Calculated properties

Task: estimate the DFT (PBEsol) result for BaSrTi2O6 [I4mm, tetragonal] (+2% isotropic strain within the (100) plane).
Answer: volume per atom 12.7 Å3/atom

Task: estimate the PET-OMat-S (machine-learned potential) result for Ga4As3 [R-3m].
Answer: elastic stiffness coefficient c44 6.73 GPa, Poisson's ratio (Hill) 0.446, longitudinal sound speed in the polycrystalline material 3.195 km s⁻¹, speed of sound (shear waves, polycrystal) 1.000 km s⁻¹ and Debye temperature from elastic wave velocities 124.9 K

Task: estimate the PBEsol+U result for La2FeAlO6 [Fm-3m] (remark: doubtful).
Answer: volume per atom 11.2 Å3/atom

Q: What does DFT (PBEsol) give for Cr3O [P-31c, trigonal] (+2.4% strain along [0001], no Poisson relaxation) (remark: doubtful)?
A: The σ_uniaxial (tensile > 0) is 8.199 GPa.

Q: What does DFT (r2SCAN) give for In2Ga5As7 [P1, triclinic] ((100) in-plane biaxial strain of +2.4%, no out-of-plane cell relaxation)?
A: The strain energy E_s is 13.12 meV atom⁻¹ and the mean in-plane stress (negative in compression) is 3.498 GPa.

Q: What does r2SCAN+D3(BJ) give for Zn3Se2Te [P-3m1, trigonal]?
A: The electronic density of states near the Fermi level (within about 0.2 eV) is 0.192 states/eV per atom.

Task: estimate the vdW-DF-cx result for Sr2HfTiO6 [Amm2, orthorhombic] ((001) in-plane biaxial strain of +1.5%, no out-of-plane cell relaxation).
Answer: electron effective mass 2.66 m0

Task: estimate the PBE+D3(BJ) result for ordered GaSe0.75S0.25 [P3m1, trigonal].
Answer: formation energy from the elements -0.59 eV/atom

In the lab, K2SeBr6 (Fm-3m) shows a volume of 30.91 Å³/atom (diffraction).
Task: estimate the PET-OMAD-S (machine-learned potential) result for K2SeBr6 [Fm-3m, cubic].
Answer: volume per atom 30.8 Å3/atom

When Co2P (Pnma) is measured, the volume is 10.92 Å³/atom (diffraction).
Q: What does optB86b-vdW give for Co2P [Fm-3m, cubic]?
A: The volume per atom is 11.3 Å3/atom.

Q: What does PBE+U give for RbMnTa2O7 [Pmc21, orthorhombic]?
A: The formation energy from the elements is -2.82 eV/atom.

Task: estimate the DFT (PBEsol) result for W2MoSi6 [C222, orthorhombic].
Answer: maximum first-shell bond length around tungsten 2.661 angstrom

Q: What does optB88-vdW give for WSnS4 [P3m1, trigonal]?
A: The formation energy from the elements is -0.52 eV/atom.

Q: What does DFT (PBEsol) give for Na2ZnBr4 [Pnma, orthorhombic] ((001) in-plane biaxial strain of -2.25%, no out-of-plane cell relaxation)?
A: The strain energy E_s is 3.444 meV atom⁻¹ and the mean in-plane stress (negative in compression) is -0.770 GPa.

Task: estimate the DFT (PBE) result for MnFeSe2 [P-3m1].
Answer: cell length a 3.808 angstrom, unit cell dimension c 5.295 angstrom, mass density 6.712 g/cm3, ⟨d_NN⟩ 2.523 angstrom, minimum first-shell distance around Mn 2.647 angstrom and maximum first-shell bond length around manganese 2.659 angstrom

Task: estimate the DFT (PBE) result for HfVNb2N4 [P2/m, monoclinic].
Answer: electronic density of states near the Fermi level (within about 0.2 eV) 0.539 states/eV per atom

In experiments on unstrained SnSe2 (CdI2 type (C6), P-3m1), the band gap is 1.0 eV (indirect).
Task: estimate the GW (G₀W₀@PBE) result for CdI2-type SnSe2 (+2% isotropic strain within the (0001) plane).
Answer: calculated electronic band gap 0.47 eV

Q: What does DFT (r2SCAN) give for a nanosheet of HfS2?
A: The EA is 5.05 eV.

When unstrained ThHg2 (P63/mmc) is measured, the volume is 24.96 Å³/atom (diffraction).
Q: What does DFT (PBEsol) give for ThHg2 [P63/mmc] (-3.6% biaxial strain in the (10-10) plane)?
A: The volume per atom is 24.1 Å3/atom.

Q: What does PET-OMat-S (machine-learned potential) give for Ru2FeV [Fm-3m, cubic]?
A: The bulk elastic modulus is 207 GPa.

Q: What does PBE+D3(BJ) give for BAlAsBi [R3m, rhombohedral]?
A: The electron effective mass is 0.04 m0.

Task: estimate the DFT (r2SCAN) result for LiTaO3 [R-3c, rhombohedral] (at a pressure of 8 GPa).
Answer: electron effective mass 0.67 m0

Q: What does vdW-DF2 give for MgCd4ZnS6 [P3m1, trigonal] (+1.2% isotropic strain within the (10-10) plane)?
A: The directional harmonic mean hole mass ⟨1/m_h*⟩⁻¹ is 0.471 m0.

Task: estimate the DFT (PBE) result for Sc3V3Bi2 [Amm2, orthorhombic] (at a pressure of 2 GPa) (remark: doubtful).
Answer: maximum first-shell bond length around scandium 3.205 angstrom and change in cell volume -2.484 %